Calculated properties

PdPtAg10 (C2/m) by EAM (force field) -> cell volume per atom 16.4 Å³ per atom
AgSc4Zr (P4/mmm, no. 123), on the lattice of MgSc4Zr by r2SCAN -> phonon-limited in-plane resistivity ρab at 300 K 80.68 μΩ cm, phonon-induced electrical resistivity in the c direction at 300 K 177.3 μΩ cm, EPC constant λ 0.696, electron MFP at 300 K 1.937 nm
V2W (I4/mmm, no. 139) by r2SCAN+SOC -> DOS near EF (about ±0.2 eV) 1.159 states/eV per atom, Fermi velocity averaged over the Fermi surface 4.007 10⁵ m/s
delta-AuSn by PET-OMat-S (machine-learned potential) -> cell volume per atom 23.9 Å³ per atom; vs lab value: volume 22.35 Å³/atom (diffraction)
AlC2Ta (P4/mmm, no. 123) by SevenNet-0 (machine-learned potential) -> E_form -0.20 eV atom⁻¹
AlPS4 (I-4), -3% biaxial strain in the (001) plane, other dimensions held by M11 -> calculated bandgap 8.15 eV
Ge2SnN4 (R3m) by r2SCAN (remark: doubtful) -> orientation-averaged phonon thermal conductivity at 300 K 22.86 W/(m·K), lattice thermal conductivity parallel to c (300 K) 25.28 W/(m·K), isotopically pure lattice thermal conductivity κ_pure at 300 K, averaged over x, y and z 23.72 W/(m·K)
wurtzite BP, -1.2% uniaxial strain along [0001] by GW (G0W0 from r2SCAN) -> calculated bandgap 1.82 eV; vs lab value: unstrained BP (adamantine, F-43m): band gap 2.0 eV (300 K)
ScAgSSe (R3m) by PBEsol -> directional harmonic mean hole mass ⟨1/mh*⟩⁻¹ 0.360 m_0, polycrystalline shear modulus in the Voigt-Reuss-Hill approximation 20.48 GPa, E_VRH 56.22 GPa, second-order elastic constant C11 100.3 GPa, second-order elastic constant C12 45.10 GPa
As2Au2Ca (I4/mmm, no. 139) by MACE-MPA-0 (machine-learned potential) (remark: doubtful: it relaxed to a cell whose proportions differ from the given one's by over 8%) -> cell volume per atom 21.9 Å³ per atom
Ge2Rh2Ti (I4/mmm, no. 139) by TM (remark: doubtful: it includes the strain energy of another functional's geometry) -> E_form -0.50 eV atom⁻¹
Ba3Lu4O9 (R3, no. 146), +0.75% uniaxial strain along [1-100] by PET-OMat-S (machine-learned potential) -> cell volume per atom 16.4 Å³ per atom; vs lab value: unstrained Ba3Lu4O9 (R3): volume 16.24 Å³/atom (diffraction)
GeHf2O8Sn (Cmm2, no. 35) by PET-OMat-S (machine-learned potential) -> cell volume per atom 11.9 Å³ per atom
AgSnZr (P63mc, no. 186) by r2SCAN -> phonon-limited in-plane resistivity ρab at 300 K 139.9 μΩ cm, phonon-induced electrical resistivity in the c direction at 300 K 24.60 μΩ cm, EPC constant λ 0.390, electron MFP at 300 K 5.664 nm
CuPt3 (P4/mmm, no. 123) by PBEsol (remark: doubtful) -> ρ(300 K) 10.8 μΩ cm
AgO4Os (I-4, no. 82) by PBEsol (remark: without LO-TO splitting) -> highest-frequency Γ mode without LO–TO splitting 874 1/cm
AgCuPt4Ti4 (Pmm2, no. 25) by MS-PBEl (remark: doubtful: it includes the strain energy of another functional's geometry) -> E_form -0.69 eV atom⁻¹
AsKO5Zr (C2/c, no. 15) by optPBE-vdW -> cell volume per atom 15.0 Å³ per atom
CaAl2O4 (P21/m) by r2SCAN+rVV10 -> cell volume per atom 10.3 Å³ per atom; vs lab value: CaAl2O4 (P21/c): volume 12.76 Å³/atom (diffraction)
Ge3PbS2Se4Sn2 (Amm2, no. 38) by rev-vdW-DF2 (remark: doubtful: the cell and its end members may not have kept one structure) -> E_mix (ref. Pb2SnSSe2 and Ge2SnSSe2, both I4mm) 4.968 meV atom⁻¹
Al2S3 (Imm2) by MVS -> calculated Eg (direct) 2.720 eV; vs lab value: Al2S3 (P61): band gap 4.1 eV
KPo2Rb3 (P-4m2, no. 115) by r2SCAN+D3(BJ)-ATM -> electron effective mass 0.27 m_0
RhSn2 (Fm-3m, no. 225), -2% biaxial strain in the (001) plane by rev-vdW-DF2 -> frequency of the lowest Γ-point optical mode (negative values denote imaginary frequencies) 125.1 1/cm
NPS (P32, no. 145) by r2SCAN -> frequency of the lowest Γ-point optical mode (negative values denote imaginary frequencies) 87.41 1/cm, orientationally averaged electronic relative permittivity εr,∞ 5.578, long-wavelength index of refraction (isotropic average) 2.362, linear birefringence (e-ray index minus o-ray index) 0.019
NiO6SeSr (P312, no. 149) by PBEsol -> frequency of the lowest Γ-point optical mode (negative values denote imaginary frequencies) 125.4 1/cm
Ga4AlBN6 (R3), at 2 GPa by HSE06 -> frequency of the lowest Γ-point optical mode (negative values denote imaginary frequencies) 167.1 1/cm
LaAu2Zn3 (P6/mmm) by r2SCAN+SOC -> DOS near EF (about ±0.2 eV) 0.540 states/eV per atom
NiO (P42/mmc) by HSE06 -> calculated bandgap 2.31 eV; vs lab value: NiO (rock salt, Fm-3m): band gap 3.7 eV
B2Rh2Zn (I4/mmm, no. 139) by LDA -> E_form -0.34 eV atom⁻¹
CLa5 (R-3m, no. 166) by optPBE-vdW -> DOS near EF (about ±0.2 eV) 1.219 states/eV per atom
La4SnSeS2 (I-4m2) by HSE06 -> calculated bandgap 0.00 eV
BeHgS4Zn2 (R3m, no. 160), -0.75% uniaxial strain along [1-100] by DD-RSH-CAM -> calculated Eg (direct) 2.441 eV